First-principles data

* La2O3 (space group R-3): r2SCAN meta-GGA heat of formation -3.7 eV atom⁻¹ [measured: La2O3 (A-type, P-3m1): formation enthalpy -1794 kJ/mol, or -3.719 eV/atom]
* LiAgF2 (space group P63/mmc): HLE16 calculated smallest direct gap 4.195 eV
* S (space group Cmme): PET-OMAD-S+D3(BJ) (machine-learned potential) lowest optical-branch frequency at the BZ center (negative for an imaginary mode) 62.11 cm^-1
* AgAu2Ca6Mg3 (space group Cmmm): r2SCAN meta-GGA mean atomic volume 27 Å³ per atom
* Ru2Ta (space group P-6m2): PET-OMAD-S (machine-learned potential) C44 36.23 GPa, Poisson's ratio (Voigt–Reuss–Hill average) 0.399, speed of sound (longitudinal, polycrystalline) 4.839 km s⁻¹, polycrystalline shear wave velocity 1.988 km s⁻¹, Debye temperature from elastic constants 273.2 K
* Cs2Na2SeTe (space group P4mm): r2SCAN meta-GGA calculated density 3.864 g/cc, mean NN distance 3.274 Å, lattice parameter a 5.152 Å, c 8.394 Å, mean distance between the Cs site and its first-shell neighbors 3.976 Å
* Lu3N2 (space group R-3m): r2SCAN meta-GGA heat of formation -1.6 eV atom⁻¹
* PbSiSnSr2 (space group Pm), -1.2% biaxial strain parallel to (010): r2SCAN meta-GGA mean density of states in a window of roughly ±0.2 eV centred on EF 0.321 states/eV per atom, strain energy 2.638 meV/atom, average in-plane stress (σxx + σyy)/2 (tensile > 0) -1.141 GPa
* Sc3BiSeTe5 (space group Cm), +2% biaxial strain in the (100) plane: vdW-DF2 mean atomic volume 35 Å³ per atom
* CuC2N3 (space group Cmcm): HSE06+D3 lattice parameter a 3.573 Å, cell parameter along the b axis 6.217 Å, c 15.64 Å, calculated density 2.477 g/cc, mean NN distance 1.290 Å, shortest N–neighbor distance in the first coordination shell 1.163 Å [measured: a = 3.563, b = 6.111, c = 15.259 Å (293 K, powder X-ray diffraction, on the paper's own axes)]
* fluorite-type In2Pt, strained +3% in shear between [110] and [001]: DFT (PBEsol) mean density of states in a window of roughly ±0.2 eV centred on EF 0.379 states/eV per atom, Fermi-surface average of vF 11.31 10⁵ m/s, strain energy 1.853 meV/atom, τ_shear 0.887 GPa
* BaFe2C2 (space group I4/mmm): HSE06 hybrid DFT lowest optical-branch frequency at the BZ center (negative for an imaginary mode) 87.81 cm^-1
* Ba2AlNbO6 (space group Fm-3m), +2% uniaxial strain along [111]: HSE06+BSE electron–hole binding energy of the lowest direct excitonic state 0.761 eV, index of refraction at 589 nm (excitons included) 2.266
* C4Nb3Ta3 (space group Amm2): AM05 calculated E_gap 0.0 eV
* Mo3Pb (space group Pm-3n): WC mean density of states in a window of roughly ±0.2 eV centred on EF 0.634 states/eV per atom
* Ta2W5 (space group R-3m): PET-OMAD-S (machine-learned potential) C44 99.22 GPa, Poisson's ratio (Voigt–Reuss–Hill average) 0.332, speed of sound (longitudinal, polycrystalline) 4.565 km s⁻¹, polycrystalline shear wave velocity 2.290 km s⁻¹, Debye temperature from elastic constants 302.3 K